Calculations on orthorhombic PbInZn₄Si₂As₈ [No. 38] (under uniaxial strain of +2% in the [010] direction) with r2SCAN yield a lattice constant a of 8.112 Å, a lattice constant b of 8.300 Å, a lattice constant c of 11.25 Å, a density of 5.433 g/cm³, a mean distance to the nearest neighbour of 2.429 Å and a shortest distance from In to its first shell of neighbours of 2.638 Å.
With LDA (VWN), we obtain for Mg4RuAu3 [P4/mmm] a density of states within about 0.2 eV of the Fermi level of 0.575 states/eV per atom.
Calculations on HfMoZr4N6 [Pm] with optB88-vdW yield a density of states within about 0.4 eV of the Fermi level of 0.334 states/eV per atom.
With PET-OMAD-S (machine-learned potential), we obtain for La2InTe [Cmcm] a volume of 32.4 Å³ per atom.
Calculations on monoclinic Sn₄SSe₃ [No. 12] (under uniaxial strain of -1.6% in the [001] direction) with MS0 yield a volume of 26.2 Å³ per atom.
With HSE06, we obtain for tetragonal ZnNi₈ [No. 139] ([110] axis strained by +2%, remaining dimensions unchanged) a net magnetic moment of 0.61 μB per atom.
With PBEsol, we obtain for trigonal Cd₃Au₄Ti₂ [No. 164] a density of states within about 0.2 eV of the Fermi level of 0.646 states/eV per atom, a shear modulus (Hill average) of 30.50 GPa, a Young's modulus (Hill average) of 84.85 GPa, an elastic constant C11 of 211.4 GPa, an elastic constant C12 of 110.4 GPa and an elastic constant C13 of 81.76 GPa.
Calculations on monoclinic CuSO₄ [No. 15] with PBEsol yield a volume of 13.0 Å³ per atom. Measurements on CuSO4 (Pnma) find a volume of 11.30 Å³/atom (diffraction).
With SevenNet-0 (machine-learned potential), we obtain for tetragonal Ni₂FePt₁₂ [No. 87] a formation energy of -0.03 eV per atom.
With PBEsol, we obtain for trigonal BiAlKH [No. 156] a formation energy of -0.26 eV per atom.
With PBEsol, we obtain for monoclinic SnGe₅SeTe₅ [No. 8] (under uniaxial strain of +1.5% in the [001] direction) (remark: doubtful) a hole mass (harmonic mean over directions) of 0.140 m_e.
Calculations on monoclinic Se₂S [No. 4] (-2.4% biaxial strain parallel to (001)) with HSE06+D3 yield a volume of 28.4 Å³ per atom.
Calculations on HfZrMoTiO8 [P222] (-0.8% uniaxial strain along [010]) with r2SCAN+D3(BJ) yield a volume of 10.5 Å³ per atom.
Calculations on NiCrSb2 [P63/mmc] with HSE06 (remark: not the ground state) yield a bulk modulus of 74 GPa.
Calculations on ZrTa4Mo [Amm2] with PBEsol+DMFT yield a largest lasting moment of a d shell in the paramagnet of 0.077 μB, a largest instantaneous moment of a d shell of 1.735 μB and a mass enhancement of the quasiparticles of 1.014.
Calculations on Ca2NiO3Br [P4/nmm] with HISS yield a largest spin moment on one atom of 0.797 μB.